With r²SCAN, we obtain for hexagonal intermetallic YNi3Ga2 in P6/mmm, #191 a lattice parameter a of 8.864 Å and a lattice parameter c of 3.880 Å. Experiment gives it a = 8.7, c = 4.115 Å (diffraction). Calculations on ruthenium on the Al sublattice at the Σ3 (112)[1-10] symmetric tilt grain boundary in RuAl with the CsCl structure (2.29 solute atoms per nm²) with LAK + Landauer transport (remark: the same calculation in r2SCAN missed its lab check on pure metals' clean boundaries; may not be converged) yield a ΔRA relative to the clean boundary of 0.504 fΩ m², an ASR (area-specific resistance) of 1.20 fΩ m², a mean electron reflectivity of 62.1 % and an area-normalized Landauer conductance of 0.5171 ×10¹⁵ S/m².